Calculated properties

BeGeP2 (I-42d) / HSE06 / calculated band gap: 1.60 eV
InAlTe3 (Cm) / r²SCAN / G: 8 GPa / elastic modulus: 21 GPa
RhFeSr2O6 (I4/m, #87) / r²SCAN (remark: the magnetic order is undecided) / largest site-resolved magnetic moment: 3.69 μB / μ_0M_s: 0.66 T / absolute spin polarisation at the Fermi level: 45 % / energy change from FM to the most stable non-FM ordering: 2 meV per magnetic atom
Cu2RbCsCl6 (P2/c, #13) / r2SCAN+rVV10 / V/N: 25.6 Å3/atom
LuNpSe4 (P21/m) / r2SCAN+rVV10 / ρ_calc: 8.41 g/cm3 / energy relative to competing phases: 45 meV/atom / cohesive energy (E_coh): 5.05 eV per atom / DOS at EF: 0.40 per eV per atom
strontium metagermanate (Cmcm, #63) / HSE06 / calculated band gap: 5.00 eV; vs experimental value: SrGeO3 (cubic perovskite, Pm-3m): band gap = 2.7 eV
NbLiCl3 (R3c, #161) / r²SCAN / magnetic moment per atom: 0.00 Bohr magnetons per atom
Ta6Ni2C3S6 (P-3m1, #164), compare: mixture / LDA against the same mixture / formation energy with respect to competing phases (LDA): -23 meV/atom
potassium tetrachloroborate (I-42m, #121) / r²SCAN / bulk modulus B: 11 GPa
Sr2RbI4Br (I4/mcm, #140) / r2SCAN+rVV10 / magnetic moment per atom: 0.00 Bohr magnetons per atom
Fe3Zn4Li3O10 (Pm, #6) / r2SCAN+U / ρ_calc: 4.46 g/cm3 / energy relative to competing phases: 28 meV/atom
Co2AsO3(AsO4) (R3), no spin / r2SCAN+U / formation enthalpy: -1.25 eV per atom
GdNaRb2F6 (I4/m, #87) / r2SCAN+rVV10 / ρ_calc: 4.49 g/cm3 / energy relative to competing phases: 16 meV/atom / cohesive energy (E_coh): 4.81 eV per atom
BeCaO2 (P3_121, #152) / HSE06 / calculated band gap: 6.88 eV
AuTeBr7 (P1) / rev-vdW-DF2 / formation enthalpy: -0.24 eV per atom
PtNa2H6 (Fm-3m, #225) / HSE06 / calculated lowest direct bandgap: 5.45 eV